DFT results

1. Sc5Sn3 (P63/mcm): PBE+D3 net magnetic moment μ 0.00 μB per atom
2. scheelite-type barium molybdate (I41/a): DFT-PBE static dielectric constant 10.7; vs experiment: static permittivity 8.6 (polycrystal, microwave dielectric measurement)
3. nine-layer rhombohedral barium ruthenate: DFT-r2SCAN net magnetic moment μ 0.13 μB per atom; vs experiment: BaRuO3 (3C cubic perovskite, Pm-3m): saturation moment per atom 0.16 μB
4. chalcopyrite lithium gallium telluride: DFT-r2SCAN unit cell dimension a 6.375 angstrom, c lattice constant 11.852 angstrom; vs experiment: a = 6.338, c = 11.701 Å (chalcopyrite, 300 K, powder XRD)
5. double perovskite cesium sodium iron chloride (Fm-3m): revPBE local spin moment on Fe 3.90 Bohr magnetons; vs experiment: ordered moment 3.4 μB (for Fe, 1.5 K, neutron powder diffraction)
6. β-tungsten oxide (W10O29): PBE+U mean atomic volume 14.3 Å^3/atom; vs experiment: volume 13.67 Å³/atom (diffraction)
7. cubic perovskite potassium manganese trifluoride: BLYP modulus of elasticity in shear (isotropic) 24.9 GPa, E_iso 65.1 GPa, isotropic Poisson's ratio 0.308, elastic stiffness c11 94.0 GPa, elastic stiffness c12 37.6 GPa, elastic stiffness c13 37.6 GPa; vs experiment: shear modulus 30.96 GPa (perovskite, single crystal, 298 K, Hill average of single-crystal constants, ultrasonic pulse), Poisson's ratio 0.294 (cubic perovskite, 298 K, Hill average of single-crystal elastic constants, ultrasonic pulse), C11 114.6 GPa (perovskite, single crystal, 298 K, Brillouin light scattering), C12 40.5 GPa (perovskite, single crystal, 298 K, Brillouin light scattering)
8. EuIr2Si2 (I4/mmm): BLYP unit cell dimension a 4.191 angstrom, c lattice constant 10.392 angstrom; vs experiment: a = 4.074, c = 10.108 Å (diffraction)